Computed values

Task: estimate the DFT-LDA result for cubic gallium(III) phosphide.
Answer: mean atomic volume 20 Å3/atom
As measured, it has a volume of 20.24 Å³/atom (diffraction).

Task: estimate the DFT (r2SCAN) result for monoclinic ordered Al0.75Ga0.25P (Pm, monoclinic).
Answer: mean atomic volume 20 Å3/atom

Task: estimate the rev-vdW-DF2 result for orthorhombic Mo3WSe2Te6 (Pmm2, orthorhombic).
Answer: mean atomic volume 24 Å3/atom

Q: What does rigid-ion Morse (force field) give for orthorhombic BaSrZr2O6 (Pmn2_1, orthorhombic)?
A: The mean atomic volume is 15 Å3/atom.

Task: estimate the DFT-LDA result for Mn (Fm-3m) (remark: doubtful).
Answer: mean atomic volume 10 Å3/atom
Experimentally, Mn (I-43m) has a volume of 12.21 Å³/atom (298 K, diffraction).

Task: estimate the MS2 result for orthorhombic Bi2Se2IBr (Pmn2_1, orthorhombic) (remark: doubtful: it relaxed to a cell whose proportions differ from the given one's by over 8%).
Answer: mean atomic volume 33 Å3/atom

Q: What does DFT (PBE) give for trigonal Al2NP (P3m1, trigonal)?
A: The mean atomic volume is 15 Å3/atom.

Task: estimate the rigid-ion Morse (force field) result for tetragonal SrCaZrTiO6 (I-4, tetragonal).
Answer: mean atomic volume 13 Å3/atom

Q: What does MACE-MPA-0 (machine-learned potential) give for PtNi4 (C2/m)?
A: The mean atomic volume is 12 Å3/atom.

Q: What does PET-OMat-S (machine-learned potential) give for rhombohedral CoPtSi4 (R-3m, rhombohedral)?
A: The mean atomic volume is 14 Å3/atom.

Q: What does PET-OMat-S (machine-learned potential) give for orthorhombic YSc3AlInN6 (Pmm2, orthorhombic)?
A: The mean atomic volume is 12 Å3/atom.

Q: What does DFT (PBEsol) give for zinc-blende ZnTe?
A: The mean atomic volume is 28 Å3/atom.
When ZnTe (F-43m) is measured, the volume is 28.08 Å³/atom (diffraction).

Q: What does DFT (PBE) give for antifluorite dimagnesium germanide (Fm-3m, cubic)?
A: The mean atomic volume is 22 Å3/atom.

Q: What does DFT (r2SCAN) give for ScAlSi2O7 (C2)?
A: The mean atomic volume is 10 Å3/atom.

Q: What does DFT (PBEsol) give for rhombohedral perovskite lanthanum aluminum oxide?
A: The mean atomic volume is 11 Å3/atom.
Measurements on it find a volume of 10.85 Å³/atom (diffraction).

Q: What does MACE-MPA-0 (machine-learned potential) give for hexagonal SnO2 (stannic oxide) (P6_3/mmc, hexagonal)?
A: The mean atomic volume is 30 Å3/atom.
In the lab, SnO2 (P42/mnm) shows a volume of 11.91 Å³/atom (diffraction).

Q: What does DFT (r2SCAN) give for c-sodium tetrathioantimonate?
A: The mean atomic volume is 23 Å3/atom.
Experiment gives Na3SbS4 (P-421c) a volume of 23.39 Å³/atom (diffraction).

Q: What does DFT (PBE) give for α-quartz germanium oxide?
A: The mean atomic volume is 14 Å3/atom.
Experiment gives it a volume of 13.54 Å³/atom (298 K, diffraction).

Q: What does SevenNet-0 (machine-learned potential) give for Sr2ZrSnO6 (P4/mbm)?
A: The mean atomic volume is 14 Å3/atom.

Task: estimate the EAM (force field) result for orthorhombic NiCu2 (Immm, orthorhombic).
Answer: mean atomic volume 12 Å3/atom

Task: estimate the DFT (r2SCAN) result for rhombohedral In2GaAl2P5 (R3m, rhombohedral).
Answer: mean atomic volume 22 Å3/atom

Task: estimate the PET-MAD-S 1.6 (machine-learned potential) result for orthorhombic InGa2N3 (Cmc2_1, orthorhombic).
Answer: mean atomic volume 13 Å3/atom

Task: estimate the MACE-MPA-0 (machine-learned potential) result for orthorhombic ordered AlAs0.5P0.5 (Pmc2_1, orthorhombic).
Answer: mean atomic volume 22 Å3/atom

Task: estimate the SevenNet-l3i5 (machine-learned potential) result for cubic V4GaS8.
Answer: mean atomic volume 18 Å3/atom
Experiment gives it a volume of 17.34 Å³/atom (diffraction).